Simulation summary

Q: What does LDA give for AgMo₃ (space group Pm-3m, #221)?
A: The near-Fermi-level density of states (DOS, window half-width ≈ 0.2 eV) is 0.598 states/eV per atom, the ⟨v_F⟩ is 6.423 10⁵ m/s, the G_VRH is 103.9 GPa, the isotropic Young's modulus in the Voigt–Reuss–Hill (VRH) scheme is 274.6 GPa, the second-order elastic constant C11 is 322.7 GPa and the second-order elastic constant C12 is 224.2 GPa.

Q: What does r²SCAN give for face-centered cubic Pd (under biaxial strain of +2.25% in the (001) plane)?
A: The near-Fermi-level density of states (DOS, window half-width ≈ 0.2 eV) is 1.994 states/eV per atom, the ⟨v_F⟩ is 3.012 10⁵ m/s, the directionally averaged bare plasma frequency is 7.320 eV, the ħω_p,ab is 7.323 eV, the c-axis Drude plasma frequency is 7.315 eV and the ρ_0λ averaged over transport directions is 4.417 10⁻¹⁶ Ω m².
As measured, unstrained Pd (Fm-3m) has a plasma energy of 6.5 eV (crystalline, Drude fit), a plasma energy of 6.5 eV (crystalline, Drude range up to 0.16 eV, damping 0.16 eV, optical) and a plasma energy of 5.46 eV (Drude fit by eye to infrared optical constants).

Task: estimate the AM05 result for Mo (space group Im-3m) (at 10 GPa).
Answer: near-Fermi-level density of states (DOS, window half-width ≈ 0.2 eV) 0.606 states/eV per atom, ⟨v_F⟩ 8.276 10⁵ m/s, directionally averaged bare plasma frequency 9.227 eV and ρ_0λ averaged over transport directions 5.570 10⁻¹⁶ Ω m²
In experiments on Mo (Im-3m), the product of resistivity and mean free path is 7.7 10⁻¹⁶ Ω m² (film, 295 K, by Fuchs' model, Fuchs-Sondheimer fit of resistivity against thickness). In experiments on Mo (Im-3m) at ambient pressure, the plasma energy is 5.78 eV (from infrared Drude fit, optical).

Task: estimate the PBE result for BaSn5 (space group P6/mmm).
Answer: near-Fermi-level density of states (DOS, window half-width ≈ 0.2 eV) 0.485 states/eV per atom

Q: What does PBEsol give for SrCd4 (space group I4/mmm)?
A: The near-Fermi-level density of states (DOS, window half-width ≈ 0.2 eV) is 0.521 states/eV per atom, the directionally averaged bare plasma frequency is 6.413 eV, the ħω_p,ab is 6.517 eV, the c-axis Drude plasma frequency is 6.199 eV, the ρ_0λ averaged over transport directions is 10.96 10⁻¹⁶ Ω m² and the resistivity–mean free path product in the basal plane is 10.28 10⁻¹⁶ Ω m².

Task: estimate the PBEsol result for hexagonal MoP.
Answer: near-Fermi-level density of states (DOS, window half-width ≈ 0.2 eV) 0.390 states/eV per atom, ⟨v_F⟩ 6.220 10⁵ m/s, G_VRH 145.6 GPa, isotropic Young's modulus in the Voigt–Reuss–Hill (VRH) scheme 362.7 GPa, second-order elastic constant C11 366.1 GPa and second-order elastic constant C12 132.1 GPa

Q: What does r2SCAN+SOC give for beta1-Cu₃Al?
A: The near-Fermi-level density of states (DOS, window half-width ≈ 0.2 eV) is 0.255 states/eV per atom and the ⟨v_F⟩ is 12.21 10⁵ m/s.

Q: What does PBE+D3(BJ) give for LaAlGe (space group I4₁md, #109) (remark: doubtful)?
A: The near-Fermi-level density of states (DOS, window half-width ≈ 0.2 eV) is 0.195 states/eV per atom.

Task: estimate the optB88-vdW result for IrO2 (space group P42/mnm) (-1.5% biaxial strain in the (100) plane).
Answer: near-Fermi-level density of states (DOS, window half-width ≈ 0.2 eV) 0.503 states/eV per atom, ΔE vs. the undeformed cell 4.923 meV per atom and average of the two in-plane principal stresses (tension taken as positive) -4.896 GPa

Q: What does PBEsol give for Ga₂Se₃ (space group R-3c, #167) (remark: doubtful)?
A: The near-Fermi-level density of states (DOS, window half-width ≈ 0.2 eV) is 0.021 states/eV per atom.

Task: estimate the PBE result for bcc Cr (at p = 8 GPa).
Answer: near-Fermi-level density of states (DOS, window half-width ≈ 0.2 eV) 0.682 states/eV per atom, ⟨v_F⟩ 5.334 10⁵ m/s, G_VRH 134.9 GPa, isotropic Young's modulus in the Voigt–Reuss–Hill (VRH) scheme 350.6 GPa, second-order elastic constant C11 540.9 GPa and second-order elastic constant C12 167.8 GPa
In experiments on Cr (Im-3m) at ambient pressure, the Young's modulus is 279 GPa (293 K). In experiments on Cr (bcc, Im-3m) at ambient pressure, the shear modulus is 115.3 GPa, the C11 is 339.8 GPa (298 K) and the C12 is 70.2 GPa (300 K).

Task: estimate the PW91+SOC result for TaP₂ (space group P6/mmm, #191).
Answer: near-Fermi-level density of states (DOS, window half-width ≈ 0.2 eV) 0.643 states/eV per atom and ⟨v_F⟩ 6.644 10⁵ m/s

Task: estimate the PBEsol result for NiAs-type CoAs.
Answer: near-Fermi-level density of states (DOS, window half-width ≈ 0.2 eV) 0.620 states/eV per atom, ⟨v_F⟩ 5.010 10⁵ m/s, G_VRH 83.11 GPa, isotropic Young's modulus in the Voigt–Reuss–Hill (VRH) scheme 216.9 GPa, second-order elastic constant C11 268.6 GPa and second-order elastic constant C12 156.5 GPa

Q: What does r²SCAN give for PdNiSi₄ (space group P4/mmm, #123)?
A: The near-Fermi-level density of states (DOS, window half-width ≈ 0.2 eV) is 0.293 states/eV per atom, the directionally averaged bare plasma frequency is 5.425 eV, the ħω_p,ab is 5.240 eV, the c-axis Drude plasma frequency is 5.778 eV, the ρ_0λ averaged over transport directions is 13.55 10⁻¹⁶ Ω m² and the resistivity–mean free path product in the basal plane is 14.89 10⁻¹⁶ Ω m².

Q: What does PBE give for CSi₂ (space group P3m1, #156)?
A: The near-Fermi-level density of states (DOS, window half-width ≈ 0.2 eV) is 0.181 states/eV per atom.

Q: What does r²SCAN give for AgCuSn2 (space group P3m1)?
A: The near-Fermi-level density of states (DOS, window half-width ≈ 0.2 eV) is 0.426 states/eV per atom, the directionally averaged bare plasma frequency is 8.323 eV, the ħω_p,ab is 8.429 eV, the c-axis Drude plasma frequency is 8.106 eV, the ρ_0λ averaged over transport directions is 8.277 10⁻¹⁶ Ω m² and the resistivity–mean free path product in the basal plane is 8.059 10⁻¹⁶ Ω m².